L10 CuAu (space group P4/mmm), uniaxially strained by -1% along [110] | DFT-PBEsol | density of states within about 0.2 eV of the Fermi level 0.280 states/eV per atom | mean Fermi velocity 9.503 10⁵ m/s | energy relative to the unstrained cell 0.259 meV/atom | uniaxial stress, positive in tension -0.762 GPa
Fe2CoPt2Ni (space group P4mm) | hybrid DFT (HSE06) (remark: doubtful: the cell isn't fully relaxed) | magnetic moment 1.72 μB/atom
BiSnBa2O6 (space group Fm-3m) | BLYP (remark: doubtful: it includes the strain energy of another functional's geometry) | formation energy -1.91 eV/atom
indium tantalate (space group Cmmm), shear strain of +4.5% between the [010] and [100] directions | DFT (r2SCAN) | computed smallest direct gap 3.077 eV
Al2CuPtAg2 (space group C2) | hybrid DFT (HSE06) (remark: doubtful: the cells may differ in a second way, such as a distortion that only some of them made, so their differences needn't come from the stated change) | volume 15.6 Å³/atom
Zn2LiNaI6 (space group Cm) | hybrid DFT (HSE06) | computed band gap 3.58 eV
ZrRuFeSn (space group F-43m), +0.8% uniaxial strain along [110] | DFT (LDA) | density of states within about 0.2 eV of the Fermi level 0.172 states/eV per atom | mean Fermi velocity 2.158 10⁵ m/s | energy relative to the unstrained cell 0.787 meV/atom | uniaxial stress, positive in tension 2.107 GPa
Al5P2As2N (space group R3m) | DFT (r2SCAN) (remark: without LO-TO splitting) | highest zone-center phonon 705 cm-1
Al2Ga2PAs3 (space group Fmm2), biaxially strained by +1.5% in the (001) plane | r2SCAN+D4 | volume 22.3 Å³/atom
Ni4PdW (space group F-43m) | hybrid DFT (HSE06) (remark: without LO-TO splitting) | highest zone-center phonon 447 cm-1
SrAgSn (space group Imm2) | LDA (VWN) | density of states within about 0.2 eV of the Fermi level 0.392 states/eV per atom
tetragonal YNbO4 (space group I41/a) | mBJ | computed band gap 4.75 eV [measured: YNbO4 (monoclinic fergusonite, C2/c): band gap = 4.55 eV (powder, UV-vis diffuse reflectance)]
AuSr2O2Cl (space group R-3m) | MACE-MPA-0 (machine-learned potential) | elastic constant C44 6.20 GPa | Poisson's ratio (Hill average) 0.380 | longitudinal speed of sound in a polycrystal 3.402 km/s | transverse speed of sound in a polycrystal 1.499 km/s | elastic Debye temperature 177.8 K
NaSe (space group C2/m), on the lattice of NaS | B1WC | computed band gap 1.74 eV
hafnium monosilicide (space group P6_3/mmc) | RPA@r2SCAN | formation energy -0.06 eV/atom [measured: HfSi (Pnma): formation enthalpy = -142 kJ/mol (298 K)]
AgAl3As2Te2 (space group P-4m2), +1.6% biaxial strain in the (100) plane, other dimensions held | DFT (r2SCAN) | mean distance to the nearest neighbour 2.579 Å | shortest distance from Ag to its first shell of neighbours 2.813 Å | longest distance from Ag to its first shell of neighbours 2.819 Å
copper(I) cyanide (space group P6mm) | evGW0@r2SCAN | computed band gap 1.93 eV
ZnCdMg2Te4 (space group P-4m2), pressure: 1.5 GPa | DFT (r2SCAN) | computed smallest direct gap 2.138 eV
Pt2ZnGa2 (space group P-3m1) | DFT-PBEsol | bulk modulus 157 GPa
LiMgSeI (space group R3m) | SCAN0 | volume 28.3 Å³/atom
27R-SiC (space group R3m), +1.6% biaxial strain in the (0001) plane | hybrid DFT (HSE06) | computed smallest direct gap 4.158 eV [measured: unstrained SiC (3C, F-43m): smallest direct gap = 5.8 eV (X5v-X1c critical point transition, assigned with band calculation, reflectivity)]
NaBTiO4 (space group I-4) | PET-OMat-S (machine-learned potential) | lowest optical phonon at the zone centre (negative if imaginary) 124.4 cm⁻¹ | mean lattice thermal conductivity at 300 K 3.165 W/(m K) | lattice thermal conductivity across the c axis at 300 K 3.535 W/(m K) | lattice thermal conductivity along the c axis at 300 K 2.423 W/(m K) | mean lattice thermal conductivity at 300 K with a single isotope of each element 3.167 W/(m K)
MoGe2C3 (space group P3m1) | DFT (r2SCAN) | volume 12.3 Å³/atom
WC-type ruthenium monoboride, biaxially strained by +1.2% in the (11-20) plane | hybrid DFT (HSE06) (remark: without LO-TO splitting) | highest zone-center phonon 525 cm-1